Simulation summary

With r²SCAN, we obtain for hexagonal SiSe2 (silicon(IV) selenide) [P6322] an average volume per atom of 34.0 Å³ per atom. When SiSe2 (Ibam) is measured, the volume is 28.28 Å³/atom (diffraction).
With GGA-PBEsol, we obtain for Ru3Ni [I4/mmm] (at 2 GPa) an average volume per atom of 12.6 Å³ per atom.
Calculations on tetragonal Co6InNi [P4/mmm] with DFT-LDA yield an average volume per atom of 11.0 Å³ per atom.
Calculations on YScIn6 [P4/mmm] with r²SCAN yield an average volume per atom of 23.7 Å³ per atom.
With r²SCAN, we obtain for trigonal AlIn3P2Sb2 [P3m1] (-1% biaxial strain in the (10-10) plane) an average volume per atom of 28.5 Å³ per atom.
Calculations on NiPtAg4Cu10 [Pm] (-3% uniaxial strain along [001]) with SevenNet-l3i5 (machine-learned potential) yield an average volume per atom of 13.6 Å³ per atom.
Calculations on tetragonal InNSc2Y [P4/mmm] with r²SCAN yield an average volume per atom of 19.3 Å³ per atom.
With PET-OMat-S+D3(BJ) (machine-learned potential), we obtain for monoclinic BiBr3 (bismuth(III) bromide) [P21/c] (-0.5% uniaxial strain along [010]) an average volume per atom of 35.3 Å³ per atom. In experiments on unstrained BiBr3 (C2/m), the volume is 36.37 Å³/atom (diffraction).
Calculations on YNi2B2C [I4/mmm] with DFT-LDA yield an average volume per atom of 10.2 Å³ per atom.
With MS-B86bl, we obtain for hexagonal Hf3PtSb2Zr3 [P-62m] (+2% biaxial strain in the (0001) plane) an average volume per atom of 21.9 Å³ per atom.
Calculations on monoclinic Ba2BiInP [P21/m] (at 0.5 GPa) with r²SCAN yield an average volume per atom of 36.7 Å³ per atom.
With r2SCAN+SOC, we obtain for rhombohedral FH7Lu8O8 [R3m] an average volume per atom of 11.8 Å³ per atom.